DFT results

formula & space group & case & method & remark & result & experiment \\
\hline
monoclinic MgZn$_5$O$_6$ & C2, monoclinic & (100) surface plane, 4.8 Å film & DFT (PBEsol) & - & ionisation energy 6.01 eV & - \\
cubic KCdCl$_3$ & Pm$\bar{3}$m, cubic & neutral chlorine-site vacancy, 40-atom cell, from the pure elements & PET-OMAD-S (machine-learned potential) & - & E$_f$ 2.00 eV & - \\
GeBiSbTe4 & R3m & neutral Sb vacancy, 28-atom cell, from the pure elements & PET-MAD-S 1.6 (machine-learned potential) & doubtful: it includes the strain energy of another functional's geometry & E$_f$ 1.16 eV & - \\
orthorhombic TiCoCuAl & Pmm2, orthorhombic & (110) surface plane, 8.7 Å film & DFT (r2SCAN) & - & avg. NN distance r$_{NN}$ 2.403 Å; film thickness t from the outermost nuclear positions 6.828 Å; closest atom–atom distance 2.345 Å & - \\
monoclinic WMo$_2$S$_6$ & Cm, monoclinic & neutral molybdenum-site vacancy (site 2 of 2), 27-atom cell & PBE+D3(BJ) & doubtful: the moment doesn't fit the electron count, so bands are partly filled on this k-mesh & computed width of the largest electronic gap close to E$_F$ 0.547 eV; computed occupied-unoccupied gap 0.000 eV & - \\
orthorhombic ordered Ta$_{1.5}$Nb$_{0.5}$O$_5$ & Amm2, orthorhombic & neutral oxygen-site vacancy (site 4 of 6), 28-atom cell, from the pure elements & DFT (PBEsol) & doubtful: it includes the strain energy of another functional's geometry & E$_f$ 5.37 eV & - \\
InGaSeTe & Cm & sheet, 2 layers & DFT (LDA) & doubtful & ionisation energy 5.34 eV & - \\
rhombohedral ordered Mg$_{0.5}$Zn$_{0.5}$Te & R3m, rhombohedral & (11$\bar{2}$0) surface plane, 4.4 Å film & PBE0@PBE & - & computed VBM–CBM gap 4.13 eV & - \\
monoclinic WAsI & Pm, monoclinic & - & r2SCAN+D3(BJ) & - & average volume per atom 23.6 Å³/atom & - \\
InP & - & (110) surface slab, about 13 Å thick, with As for the outermost P & DFT (PBE) & - & avg. NN distance r$_{NN}$ 2.570 Å; height difference Δz between the highest and lowest atoms 11.31 Å; substituent–host NN distance in the slab 2.617 Å & - \\
Ge4Te3Se & R3m & - & PBE0@PBE & - & computed VBM–CBM gap 1.30 eV & - \\
rhombohedral Ge$_3$Si$_{11}$ & R3m, rhombohedral & - & DFT (PBEsol) & - & a-axis length 3.878 Å; lattice parameter c 66.42 Å & - \\
B2CTe & R3m & sheet, 4 layers & rVV10 & - & avg. NN distance r$_{NN}$ 1.801 Å; height difference Δz between the highest and lowest atoms 21.82 Å; avg. interlayer spacing 6.244 Å & - \\
K & Im-3m & (001) surface, 10.4 Å film & DFT (r2SCAN) & - & surface energy per unit area 0.12 J/m² & K (bcc, Im-3m): mean surface energy = 0.149 J/m² \\
SrNiO2 & Cmcm & Fe substituting for Ni, 12.5% Fe & DFT (PBEsol) & - & near-Fermi-level density of states (DOS, window half-width ≈ 0.4 eV) 0.380 states/eV per atom; spin polarisation in the vicinity of the Fermi level -18.80 %; total spin magnetic moment of the cell 5.43 μB; largest single-site spin moment (m$_{max}$) 2.343 μB & - \\
trigonal ordered MgSe$_{0.25}$Te$_{0.75}$ & P3m1, trigonal & neutral magnesium-site vacancy (site 2 of 4), under -1% of biaxial strain in the (0001) plane (on the ordered crystal's own axes), 32-atom cell, from the pure elements & DFT (r2SCAN) & doubtful: it includes the strain energy of another functional's geometry & E$_f$ 4.13 eV & - \\
tetragonal NbWCr$_2$N$_2$ & P4/nmm, tetragonal & (100) surface plane, 4.5 Å film & DFT (PBE) & doubtful & avg. NN distance r$_{NN}$ 1.937 Å; film thickness t from the outermost nuclear positions 3.179 Å; closest atom–atom distance 1.841 Å & - \\
tetragonal LiTiO$_2$ & P4/mmm, tetragonal & (110) surface plane, 10.5 Å film & DFT (PBE) & - & work function Φ 2.34 eV & - \\
monoclinic NaMnF$_4$ & P2$_1$/c, monoclinic & - & DFT (PBE) & - & average volume per atom 13.7 Å³/atom & volume = 12.81 Å³/atom (diffraction) \\
defect chalcopyrite CdGa$_2$Te$_4$ & I$\bar{4}$, tetragonal & neutral tellurium-site vacancy, 35-atom cell & DFT (PBEsol) & - & mean radial displacement of the defect's first coordination shell (positive outward) -0.217 Å; largest atomic shift in the host crystal 0.812 Å & - \\
monoclinic In$_2$GeSiO$_7$ & Cm, monoclinic & neutral hydrogen in an interstitial position, 33-atom cell, from the pure elements & PBE+D3(BJ) & doubtful: it includes the strain energy of another functional's geometry & E$_f$ 0.44 eV & - \\
monoclinic InGaSc$_2$O$_6$ & Cm, monoclinic & - & DFT (PBEsol) & - & bulk elastic modulus 111 GPa & - \\
tetragonal Li$_6$VBr$_7$Cl & I4mm, tetragonal & - & DFT (r2SCAN) & doubtful & hole eff. mass (directional harmonic avg.) 6.292 mₑ & - \\
CdZnO2 & P4/mmm & (110) surface, 9.1 Å film & MACE-MPA-0 (machine-learned potential) & - & surface energy per unit area 0.37 J/m² & - \\
orthorhombic TiSiO$_4$ & Cmmm, orthorhombic & (100) surface plane, 15.6 Å film & DFT (PBE) & - & ionisation energy 7.47 eV & - \\
Pb3CdSSe3 & R3m & neutral Pb-on-Cd antisite, 32-atom cell, from the pure elements & DFT (r2SCAN) & - & E$_f$ 0.06 eV & - \\
C49 HfSi$_2$ & - & (110) surface plane, 7.1 Å film & PW91 & - & work function Φ 2.98 eV & HfSi2 (Cmcm): work function = 4.51 eV (298 K) \\
Al3In3WO12 & R3 & - & WC & - & hole eff. mass (directional harmonic avg.) 7.245 mₑ & - \\
trigonal AuAg$_5$ & P$\bar{3}$m1, trigonal & - & DFT (PBEsol) & - & a-axis length 2.858 Å; lattice parameter c 14.13 Å & - \\
monoclinic Ga$_2$AlInAs$_2$BiSb & Pm, monoclinic & - & DFT (PBEsol) & - & crystal density 5.712 g/cm3; avg. NN distance r$_{NN}$ 2.535 Å; a-axis length 7.407 Å; length of lattice vector b 4.275 Å; lattice parameter c 7.416 Å; β angle of the conventional unit cell 109.4 ° & - \\
HfZrSn$_2$Se$_8$ & - & isolated sheet & MS2 & - & work function Φ 5.96 eV & - \\
tetragonal ordered Hf$_{0.8}$Zr$_{0.2}$N & I4/mmm, tetragonal & substitutional oxygen on the nitrogen site (next to 2 Hf and 4 Zr), 20% O & DFT (PBEsol) & - & near-Fermi-level density of states (DOS, window half-width ≈ 0.4 eV) 0.323 states/eV per atom & - \\